Calculated properties

Task: estimate the hybrid DFT (HSE06) result for ZnB12O14(OH)10 [P21/c].
Answer: ΔH_f -2.0 eV per atom

Task: estimate the vdW-DF2 result for tetragonal Mn1 O4 Pb2 [P-421c].
Answer: spin contribution to the Mn magnetic moment 2.38 μB

Task: estimate the B3LYP result for tetragonal Cu1 La1 O1 Te1 [P4/nmm].
Answer: cell volume per atom 22 Å3/atom

Task: estimate the HSEsol result for C15 HfMo2.
Answer: ΔH_f -0.1 eV per atom
Experimentally, HfMo2 (Fd-3m) has a formation enthalpy of -19.2 kJ/mol (powder, high-temperature direct synthesis calorimetry).

Q: What does r2SCAN0 give for alpha-Li2IrO3?
A: The calculated energy gap is 2.7 eV.
In experiments on it, the band gap is 0.34 eV (optical conductivity onset).

Task: estimate the DFT (r2SCAN) result for AlB2-type ZrB2 [P6/mmm].
Answer: ΔH_f -1.1 eV per atom
In experiments on ZrB2 (P6/mmm), the formation enthalpy is -326.6 kJ/mol (hexagonal, 298 K).

Q: What does DFT (PBE) give for spinel CoCr2O4 [Fd-3m]?
A: The ΔH_f is -1.7 eV per atom.
In the lab, it shows a formation enthalpy of -1430 kJ/mol (298 K, thermochemical tables).

Task: estimate the hybrid DFT (HSE06) result for monoclinic As1 Nb2 Rb3 Se11 [Cc].
Answer: ΔH_f -0.8 eV per atom

Task: estimate the hybrid DFT (HSE06) result for Al1 As1.
Answer: characteristic Debye temperature Θ 405 K
In experiments on it, the Debye temperature is 417 K (sphalerite).

Task: estimate the DFT (PBE) result for antifluorite Mg2Pb.
Answer: cell volume per atom 28 Å3/atom
When it is measured, the volume is 26.62 Å³/atom (diffraction).

Task: estimate the r2SCAN+D4 result for α-Li3N.
Answer: ΔH_f -0.5 eV per atom
In experiments on it, the formation enthalpy is -164 kJ/mol.

Task: estimate the rVV10 result for CdP4 [P21/c].
Answer: unit-cell edge length a 5.332 angstrom, b lattice parameter 5.232 angstrom, unit cell dimension c 7.770 angstrom and interaxial angle β 99.77 degrees
Experimentally, it has a = 5.27, b = 5.19, c = 7.66 Å (X-ray diffraction, on the paper's own axes).

Task: estimate the r2SCAN0 result for tetragonal Ce1 In5 Rh1 [P4/mmm].
Answer: cell volume per atom 23 Å3/atom

Q: What does DFT (LDA) give for cubic Fe4 La1 Sb12 [Im-3]?
A: The elastic constant C33 is 230 GPa, the elastic constant C44 is 50.1 GPa and the elastic constant C66 is 50.1 GPa.

Q: What does HSE06+D3 give for tetragonal Hg1 Pt1 [P4/mmm]?
A: The ΔH_f is -0.2 eV per atom.

Task: estimate the HLE17 result for defect chalcopyrite ZnGa2S4 [I-4] (r²SCAN-relaxed geometry).
Answer: calculated energy gap 3.1 eV